Experiment gives unstrained N2 (β, P63/mmc) a = 4.05 Å (46 K). Experiment gives unstrained N2 (β, hcp, P63/mmc) a density of 0.995 g/cm³ (39 K, X-ray diffraction).
Task: estimate the HSE06+D3 result for N (nitrogen) (P63/mmc) (+4.5% strain applied along the [11-20] axis).
Answer: unit-cell parameter a 3.657 Å, mass per unit volume 1.059 g/cm³, average nearest-neighbour interatomic distance 1.102 Å, minimum first-shell distance around N 1.102 Å, longest N–neighbour distance in the first coordination sphere 1.102 Å and mean transverse normal strain -1.467 %

Task: estimate the DFT-PBEsol result for Pb2SSeTe2 (C2) (remark: doubtful).
Answer: unit-cell parameter a 12.81 Å

Q: What does r²SCAN+D3(BJ) give for SiSTe (R-3m)?
A: The unit-cell parameter a is 3.513 Å, the lattice constant c is 37.91 Å, the mass per unit volume is 4.617 g/cm³, the average nearest-neighbour interatomic distance is 2.472 Å, the minimum first-shell distance around Si is 2.379 Å and the longest Si–neighbour distance in the first coordination sphere is 2.379 Å.

Experiment gives Zr2Co (I4/mcm) a = 6.358, c = 5.5 Å (293 K, neutron powder diffraction).
Q: What does DFT-r2SCAN give for Zr2Co (I4/mcm)?
A: The unit-cell parameter a is 6.295 Å, the lattice constant c is 5.569 Å, the mass per unit volume is 7.266 g/cm³, the average nearest-neighbour interatomic distance is 2.707 Å and the average distance from Co to its 10 nearest neighbors is 2.723 Å.

When YNi2B2C (I4/mmm) is measured, a = 3.53, c = 10.57 Å (body-centered tetragonal, single crystal, x-ray diffraction).
Task: estimate the DFT-r2SCAN result for YNi2B2C (yttrium nickel borocarbide) (I4/mmm).
Answer: unit-cell parameter a 3.518 Å, lattice constant c 10.41 Å, mass per unit volume 6.183 g/cm³, average nearest-neighbour interatomic distance 1.854 Å, minimum first-shell distance around Y 2.488 Å and longest Y–neighbour distance in the first coordination sphere 2.488 Å

Q: What does DFT-r2SCAN give for MnFe2ZnN (P4/mmm) ((110) biaxial strain, ε = +2%)?
A: The unit-cell parameter a is 3.782 Å, the lattice constant c is 4.098 Å, the mass per unit volume is 6.972 g/cm³, the average nearest-neighbour interatomic distance is 2.070 Å, the minimum first-shell distance around N is 1.891 Å and the out-of-plane strain ε_⊥ for the (110) orientation is -1.376 %.

Q: What does DFT-r2SCAN give for NaAgLiSb (P63mc) (-0.5% biaxial strain in the (0001) plane)?
A: The unit-cell parameter a is 4.784 Å, the lattice constant c is 8.804 Å, the mass per unit volume is 4.941 g/cm³, the average nearest-neighbour interatomic distance is 2.859 Å, the minimum first-shell distance around Na is 2.904 Å and the longest Na–neighbour distance in the first coordination sphere is 3.675 Å.

Q: What does DFT-HSE06 give for Sr2AlBiO6 (I4/m)?
A: The unit-cell parameter a is 5.566 Å, the lattice constant c is 8.040 Å, the mass per unit volume is 6.764 g/cm³ and the average nearest-neighbour interatomic distance is 2.075 Å.

Q: What does DFT-r2SCAN give for MgCd4SeTe4 (R3m)?
A: The unit-cell parameter a is 4.566 Å, the lattice constant c is 55.86 Å, the mass per unit volume is 5.252 g/cm³ and the average nearest-neighbour interatomic distance is 2.771 Å.

Q: What does DFT-r2SCAN give for SrIrZnCd (Cm)?
A: The unit-cell parameter a is 7.931 Å, the b-axis length is 4.604 Å, the lattice constant c is 5.948 Å, the mass per unit volume is 7.801 g/cm³, the average nearest-neighbour interatomic distance is 2.746 Å and the average distance from Zn to its 6 nearest neighbors is 2.734 Å.

Q: What does DFT-r2SCAN give for Hg5SeTe4 (R3m)?
A: The unit-cell parameter a is 4.598 Å, the lattice constant c is 56.20 Å, the mass per unit volume is 7.709 g/cm³ and the average nearest-neighbour interatomic distance is 2.794 Å.

Task: estimate the DFT-r2SCAN result for InAl3P2As2 (R3m) ((0001) biaxial strain, ε = +1%).
Answer: unit-cell parameter a 4.060 Å, lattice constant c 39.18 Å, mass per unit volume 3.630 g/cm³, average nearest-neighbour interatomic distance 2.421 Å, minimum first-shell distance around P 2.357 Å and longest P–neighbour distance in the first coordination sphere 2.520 Å

Q: What does r²SCAN+D3(BJ) give for As4Se3Te3 (Cm)?
A: The unit-cell parameter a is 19.67 Å, the b-axis length is 3.903 Å, the lattice constant c is 6.774 Å, the mass per unit volume is 5.915 g/cm³, the average nearest-neighbour interatomic distance is 2.679 Å and the β angle of the conventional unit cell is 96.95 deg.

Q: What does DFT-HSE06 give for Sr2CrNbO6 (C2/m) (+2% strain applied along the [010] axis) (remark: not the ground state)?
A: The unit-cell parameter a is 9.587 Å, the b-axis length is 5.669 Å, the lattice constant c is 5.542 Å, the mass per unit volume is 5.622 g/cm³, the average nearest-neighbour interatomic distance is 2.096 Å and the minimum first-shell distance around Sr is 2.597 Å.

Task: estimate the DFT-r2SCAN result for LaBiO2Cl2 (P4mm).
Answer: unit-cell parameter a 4.017 Å, lattice constant c 7.139 Å, mass per unit volume 6.498 g/cm³ and average nearest-neighbour interatomic distance 2.592 Å

When unstrained HfSe2 (P-3m1) is measured, the density is 7.46 g/cm³. When unstrained HfSe2 (hexagonal, P-3m1) is measured, a = 3.75 Å.
Q: What does r²SCAN+D3(BJ) give for CdI2-type hafnium diselenide (-1% strain applied along the [11-20] axis)?
A: The unit-cell parameter a is 3.740 Å, the lattice constant c is 6.210 Å, the mass per unit volume is 7.472 g/cm³, the average nearest-neighbour interatomic distance is 2.656 Å, the minimum first-shell distance around Se is 2.656 Å and the longest Se–neighbour distance in the first coordination sphere is 2.664 Å.

Q: What does DFT-r2SCAN give for YRhTe (F-43m)?
A: The unit-cell parameter a is 6.504 Å, the mass per unit volume is 7.712 g/cm³ and the average nearest-neighbour interatomic distance is 2.816 Å.

Task: estimate the DFT-r2SCAN result for TiTaC (R3m).
Answer: unit-cell parameter a 3.101 Å, lattice constant c 14.61 Å, mass per unit volume 9.860 g/cm³ and average nearest-neighbour interatomic distance 2.128 Å

Task: estimate the DFT-r2SCAN result for Sn5Ge4Si (Imm2) (at 2 gigapascals).
Answer: unit-cell parameter a 4.257 Å, b-axis length 4.262 Å, lattice constant c 30.26 Å, mass per unit volume 5.519 g/cm³, average nearest-neighbour interatomic distance 2.586 Å and minimum first-shell distance around Sn 2.615 Å

Q: What does DFT-r2SCAN give for In3Al2Sb3As2 (R3m) (at 1.5 gigapascals)?
A: The unit-cell parameter a is 4.353 Å, the lattice constant c is 53.58 Å, the mass per unit volume is 5.175 g/cm³, the average nearest-neighbour interatomic distance is 2.617 Å and the ⟨d⟩ from the Sb site to its 4 NNs is 2.721 Å.

Experimentally, Ba3SnO (Pm-3m) has a = 5.448 Å (antiperovskite).
Task: estimate the DFT-r2SCAN result for cubic antiperovskite Ba3SnO.
Answer: unit-cell parameter a 5.469 Å, mass per unit volume 5.550 g/cm³, average nearest-neighbour interatomic distance 2.961 Å and average distance from Sn to its 12 nearest neighbors 3.867 Å

Task: estimate the DFT-r2SCAN result for Tl2Pb2S3 (C2/m).
Answer: unit-cell parameter a 14.04 Å, b-axis length 4.181 Å, lattice constant c 6.948 Å, mass per unit volume 7.519 g/cm³, average nearest-neighbour interatomic distance 2.786 Å and β angle of the conventional unit cell 95.27 deg

Task: estimate the DFT-r2SCAN result for CaMgLaAg (P4mm).
Answer: unit-cell parameter a 3.806 Å, lattice constant c 7.947 Å, mass per unit volume 4.487 g/cm³ and average nearest-neighbour interatomic distance 3.286 Å

Task: estimate the DFT-r2SCAN result for BeCd2S3 (Cmc21).
Answer: unit-cell parameter a 11.75 Å, b-axis length 6.796 Å, lattice constant c 6.311 Å, mass per unit volume 4.351 g/cm³, average nearest-neighbour interatomic distance 2.258 Å and average distance from Be to its 4 nearest neighbors 2.130 Å

When Ni3In2Se2 (R-3m) is measured, a = 5.42, c = 14.214 Å (powder XRD).
Q: What does DFT-r2SCAN give for Ni3In2Se2 (R-3m)?
A: The unit-cell parameter a is 5.417 Å, the lattice constant c is 14.16 Å, the mass per unit volume is 7.800 g/cm³, the average nearest-neighbour interatomic distance is 2.411 Å, the minimum first-shell distance around Se is 2.267 Å and the longest Se–neighbour distance in the first coordination sphere is 2.267 Å.

Task: estimate the HSE06+D3 result for H6O2ICl (R3m) (-2% biaxial strain in the (0001) plane).
Answer: unit-cell parameter a 4.858 Å, mass per unit volume 2.314 g/cm³, average nearest-neighbour interatomic distance 1.230 Å, minimum first-shell distance around I 2.263 Å, longest I–neighbour distance in the first coordination sphere 2.263 Å and out-of-plane strain ε_⊥ for the (0001) orientation 3.464 %

Q: What does DFT-r2SCAN give for MgCdZn3O5 (Imm2)?
A: The unit-cell parameter a is 3.281 Å, the b-axis length is 3.284 Å, the lattice constant c is 23.37 Å, the mass per unit volume is 5.444 g/cm³ and the average nearest-neighbour interatomic distance is 1.995 Å.

Measurements on SnSe2 (trigonal, P-3m1) find a density of 6.01 g/cm³.
Task: estimate the DFT-PBEsol result for SnSe2 (Fdd2).
Answer: unit-cell parameter a 8.217 Å, b-axis length 8.240 Å, lattice constant c 10.74 Å, mass per unit volume 5.056 g/cm³, average nearest-neighbour interatomic distance 2.551 Å and average distance from Sn to its 4 nearest neighbors 2.551 Å

Q: What does DFT-r2SCAN give for WRu5 (P-62m)?
A: The unit-cell parameter a is 4.730 Å, the lattice constant c is 4.296 Å, the mass per unit volume is 13.75 g/cm³ and the average nearest-neighbour interatomic distance is 2.661 Å.

Task: estimate the DFT-r2SCAN result for CaLaAl2Si2 (C2/m).
Answer: unit-cell parameter a 7.273 Å, b-axis length 4.199 Å, lattice constant c 8.951 Å, mass per unit volume 3.513 g/cm³, average nearest-neighbour interatomic distance 2.704 Å and average distance from Al to its 3 nearest neighbors 2.427 Å

Experimentally, RuO4 (monoclinic, C2/c) at ambient pressure has a density of 3.29 g/cm³ (relative density).
Task: estimate the HSE06+D3 result for RuO4 (ruthenium tetroxide) (C2/c) (at 1.5 gigapascals).
Answer: unit-cell parameter a 9.103 Å, b-axis length 4.341 Å, lattice constant c 8.329 Å, mass per unit volume 3.729 g/cm³, average nearest-neighbour interatomic distance 1.669 Å and minimum first-shell distance around O 1.668 Å

Q: What does DFT-HSE06 give for Ag3As11 (Cm) ((001) biaxial strain, ε = -1%)?
A: The unit-cell parameter a is 14.07 Å, the b-axis length is 8.080 Å, the lattice constant c is 7.088 Å, the mass per unit volume is 5.462 g/cm³, the average nearest-neighbour interatomic distance is 2.464 Å and the minimum first-shell distance around Ag is 2.585 Å.